| formula | space group | case | theory | remark | net moment [μB/atom] | lab value |
|---|---|---|---|---|---|---|
| manganochromite (MnCr₂O₄) | - | - | HSEsol | - | 0.14 | saturation moment per atom 0.171 μB (spinel, 4 K) |
| As2 Co1 Eu1 Mn1 | I-4m2 | uniaxial strain ε = +1.2% along [110] | DFT-PBEsol | - | 1.37 | - |
| Zr2NiSi4 | Cmcm | - | DFT-PBE | - | 0.00 | - |
| Al1 La2 O6 Ru1 | I4/m | +1% (001) biaxial strain | DFT-PBE | - | 0.10 | - |
| As2 Cr1 Mn1 | Pmc2₁ | - | SCAN | - | 1.12 | - |
| Y2MnCoO6 | P-6m2 | - | DFT-r2SCAN | not the ground state | 0.78 | - |
| Mn5 Sn3 | P6₃/mcm | - | DFT-PBEsol | - | 1.88 | Mn5 Sn3 (hexagonal NiIn type, P63/mmc): saturation moment per atom 0.769 μB |
| Co10 Fe3 Ni1 | P3m1 | - | DFT-PBEsol | - | 1.63 | - |
| Ga1 Mn1 Pt2 | Fm-3m | - | DFT-r2SCAN | - | 1.11 | - |
| Co3 Fe1 Ni1 | Cm | - | DFT-PBEsol | - | 1.59 | - |
| S1 Se1 V1 | - | sheet | DFT-PBEsol | doubtful | 0.11 | - |
| Ni1 Sb1 Sc1 | F-43m | in the ScPtSb lattice | DFT-PBEsol | - | 0.00 | - |
| Co1 Pt15 Zr4 | P4/mmm | - | DFT-PBE | - | 0.14 | - |
| Co2 Mn1 P2 W1 | Pmn2₁ | +2% (100) biaxial strain | DFT-PBEsol | - | 0.58 | - |
| ScNi2VO6 | P21/m | - | PBE+U | - | 0.40 | - |
| As1 Mn1 Na1 O4 | Pnma | - | HSEsol | not the ground state | 0.71 | - |
| Ca1 Cr3 Mn4 O12 | Im-3 | - | DFT-r2SCAN | - | 1.20 | - |
| Ba2 Bi1 Mn2 Sb3 | Immm | +1.5% (001) biaxial strain | DFT-PBE | - | 0.00 | - |
| Fe1 Ni6 Pd1 | P4/mmm | under biaxial strain of +4.5% in the (001) plane, other dimensions fixed | DFT-PBEsol | - | 0.87 | - |
| Ni | I4/mmm | at 8 gigapascals | WC | - | 0.57 | Ni (fcc, Fm-3m) at ambient pressure: saturation moment per atom 0.606 μB (0 K) |
| FePt | Pm-3m | - | PW91 | not the ground state | 1.70 | FePt (P4/mmm): saturation moment per atom 1.7 μB (magnetization) |
| Al1 Co2 Ga1 O5 | P6₃/mmc | - | DFT-r2SCAN | - | 0.00 | - |
| Ni5ZnO8 | F-43m | - | PBE+U | - | 0.14 | - |
| Fe8 Hf3 Nb1 | P3m1 | - | LAK | - | 1.29 | - |
| Cu2 Fe2 O3 | I4₁/amd | - | PBE+U | - | 0.00 | - |
| Mn1 S1 | Cmc2₁ | uniaxial strain ε = +0.5% along [001] | vdW-DF-cx | - | 0.00 | - |
| SmY | P63/mmc | - | DFT (LDA) | not the ground state | 3.42 | - |
| Co3 Pd3 Sb2 | P4mm | - | DFT (LDA) | - | 0.16 | - |
| Co2 Pd1 Pt1 | Pmmm | - | DFT-PBE | - | 1.13 | - |
| Ni3TeO6 | R3 | -1% biaxial strain in the (0001) plane | DFT-PBEsol | - | 0.20 | - |
| Ba2TiCrO6 | P4/mmm | - | DFT-PBE | - | 0.20 | - |
| Mn1 Ni1 Sb1 | F-43m | in the MnPtSb lattice | DFT-PBE | - | 1.37 | unstrained Mn1 Ni1 Sb1 (C1_b half-Heusler, F-43m): saturation moment per atom 1.33 μB |